DFT results

## hexagonal diamond elemental silicon [P63/mmc]
DFT (PBE) results
average volume per atom: 20 Å^3/atom
measured: Si (Fd-3m): volume 20.02 Å³/atom (298 K, diffraction)

## wurtzite boron monophosphide, (11-20) slab, 11.2 Å thick layer
HSE06@PBE results
CBM depth below vacuum: 4.2 eV

## triclinic ordered Zr0.25Ti0.75O2 [P1], neutral interstitial Li atom, supercell of 24 atoms
TPSS results
computed maximum bandgap in the neighbourhood of the Fermi energy: 2.568 eV
computed E_gap (HOMO-LUMO): 0.000 eV

## orthorhombic Ge2NiPd [Pmn21]
DFT (PBE) results
remark: without LO-TO splitting
top zone-centre optical mode: 256 cm⁻¹

## hR6-calcium disilicide, neutral interstitial C atom, in the calcium-rich limit, using a cell of 24 atoms
DFT (LDA) results
remark: doubtful: it includes the strain energy of another functional's geometry
E_form: 2.3 eV

## rhombohedral indium gallium zinc oxide [R3m]
DFT (PBE) results
average volume per atom: 12 Å^3/atom

## monoclinic SSeSn [Cm]
PBE+D3(BJ) results
length of lattice vector a: 13.51 Å
b-axis lattice constant: 3.756 Å
lattice constant c: 8.825 Å
D_calc: 5.263 g/cm³
average nearest-neighbour interatomic distance: 2.634 Å
conventional-cell β: 103.9 degrees

## trigonal ordered In0.5Ga0.25Al0.25N [P3m1], (11-20) slab, 8.4 Å thick layer
optB88-vdW results
E_vac − E_VBM: 5.6 eV

## cubic ordered AlAs0.25P0.75 [P-43m]
RPBE results
average volume per atom: 22 Å^3/atom

## trigonal MgO6Zn5 [P3m1], F substituting for O (site 2 of 6), 1/18 substitution
DFT (PBEsol) results
substitutional energy: 0.3 eV

## cubic magnesium cobalt sulfide [Fd-3m]
DFT (PBE) results
computed maximum bandgap in the neighbourhood of the Fermi energy: 0.763 eV
computed E_gap (HOMO-LUMO): 0.763 eV

## tungsten mononitride, (11-20) film, about 7 Å thick, with chromium in place of the outermost tungsten
DFT (LDA) results
work function Φ: 4.4 eV

## tetragonal Co2HfSi2 [I4/mmm], (100) slab, 5.6 Å thick layer
DFT (PBE) results
average nearest-neighbour interatomic distance: 2.331 Å
separation of the film's two opposite outermost atomic planes: 4.033 Å
minimum nearest-neighbour distance: 2.180 Å

## rhombohedral ordered Cd0.4Zn0.6S0.6Te0.4 [R3m]
Stillinger-Weber (force field) results
average volume per atom: 25 Å^3/atom

## trigonal Al4N3P [P3m1]
DFT (PBEsol) results
K0: 151 GPa

## tetragonal ordered In0.5Ga0.5N [I-42d], (110) slab, 5.1 Å thick layer
DFT (PBEsol) results
computed min. direct gap: 0.689 eV
measured: In0.5Ga0.5N (alloy, wurtzite, P63mc): band gap 1.75 eV (film, 295 K, optical absorption)